compound & space group & system & theory & remark & net spin moment [Bohr magnetons per atom] & measured \\
\hline
MnFeAl2 & Fm-3m & - & WC & - & 0.65 & MnFeAl2 (alloy, Pm-3m): saturation moment per atom 0.4725 μB (5 K, vibrating sample magnetometry) \\
tetragonal Fe$_2$MnGeN & I4/mcm, #140 & (100) face, t$_{film}$ = 7.7 Å & HSE06 & not the ground state & 1.71 & - \\
Gd2BiO2 & I4/mmm & (100) surface, 7.7 Å film & r2SCAN & - & 2.87 & - \\
monoclinic Cs$_2$PuO$_2$Cl$_4$ & C2/m, #12 & (001) face, t$_{film}$ = 5.9 Å & PBEsol+SOC & doubtful: differences from other cells or methods may come from unequal k-meshes, smearings or other settings & 0.19 & - \\
DyPd2Sn & Fm-3m & - & SOGGA & - & 1.20 & - \\
orthorhombic LaCoGe$_2$ & Cmcm, #63 & (001) face, t$_{film}$ = 10.5 Å & r2SCAN & - & 0.13 & - \\
3R-AgNiO2 & R-3m & - & HSE06 & - & 0.25 & - \\
tetragonal Ti$_2$Cu$_3$ & I4/mmm, #139 & - & HISS & - & 0.43 & - \\
rhombohedral CoPdNi$_5$ & R3m, #160 & (11$\bar{2}$0) face, t$_{film}$ = 5.0 Å & PBEsol & - & 0.80 & - \\
hexagonal DyAgPb & P6$_3$mc, #186 & - & HSE12s & - & 1.68 & - \\
monoclinic SrCaMnBiO$_6$ & Cm, #8 & - & TASK & - & 0.36 & - \\
tetragonal ZrCo$_2$As$_2$ & P4/nmm, #129 & - & r2SCAN & - & 0.14 & - \\
monoclinic LiFeSi$_2$O$_6$ & C2/c, #15 & (110) face, t$_{film}$ = 12.6 Å & PBEsol & not the ground state & 0.50 & - \\
tetragonal FePd$_3$ & I4/mmm, #139 & (100) face, t$_{film}$ = 3.8 Å & r2SCAN+SOC & - & 1.14 & - \\
CrRh2 & P-62m & (10-10) surface, 18.4 Å film & PBEsol & - & 0.15 & - \\
orthorhombic Fe$_2$NiTe$_2$ & Ibam, #72 & 2D slab, 2L & BEEF-vdW & - & 1.17 & - \\
hexagonal MnCu$_4$In & P6$_3$mc, #186 & (10$\bar{1}$0) face, t$_{film}$ = 4.2 Å & HSE06 & - & 0.75 & - \\
monoclinic MoVPt$_2$Se$_8$ & P2, #3 & 2D slab, 1-layer slab & rVV10 & - & 0.08 & - \\
WPt$_2$Ni & - & (100)-cut slab, film thickness ca. 10 Å, Miller indices {110} in the underlying tetragonal lattice, Co substitution at the outermost Ni positions & r2SCAN & - & 0.17 & - \\
cubic TiRuCoGe & F$\bar{4}$3m, #216 & (110) face, t$_{film}$ = 8.4 Å & WC & - & 0.00 & - \\
tetragonal RuFe$_2$Al$_3$ & P4/mmm, #123 & (110) face, t$_{film}$ = 4.1 Å & HISS & doubtful: the cells may be in different spin or electronic states, so their differences needn't come from the stated change & 0.93 & - \\
Sc3MnCu2Pb3 & Amm2 & - & r2SCAN & - & 0.45 & - \\
orthorhombic Co$_2$Pt$_2$Cu & Imm2, #44 & (010) face, t$_{film}$ = 7.2 Å & PBEsol & - & 0.85 & - \\
monoclinic CrAlSe$_3$ & P2$_1$/m, #11 & 2D slab, 2L & revTPSS & - & 0.60 & - \\
cubic Fe$_3$Sn & Pm$\bar{3}$m, #221 & (111) face, t$_{film}$ = 6.5 Å & TM & - & 1.74 & - \\
tetragonal CoNi$_4$ & I4/m, #87 & (001) face, t$_{film}$ = 3.5 Å & PBEsol & - & 0.92 & - \\
rhombohedral RbSmSe$_2$ & R$\bar{3}$m, #166 & (11$\bar{2}$0) face, t$_{film}$ = 4.3 Å & r2SCAN+SOC & - & 1.25 & - \\
tetragonal SmPtSi & I4$_1$md, #109 & - & HSE12s & - & 1.77 & - \\
MnAl & Pm-3m & (110) surface, 18.5 Å film & r2SCAN+rVV10 & - & 1.66 & - \\
BiMnO3 & Pnma & (100) surface, 11.2 Å film & HISS & - & 0.80 & - \\
hexagonal CsNiBr$_3$ & P6$_3$/mmc, #194 & (11$\bar{2}$0) face, t$_{film}$ = 7.4 Å & LDA & - & 0.40 & - \\
monoclinic Ca$_2$CoTeO$_6$ & P2$_1$/c, #14 & (010) face, t$_{film}$ = 8.4 Å & r2SCAN+rVV10 & - & 0.37 & - \\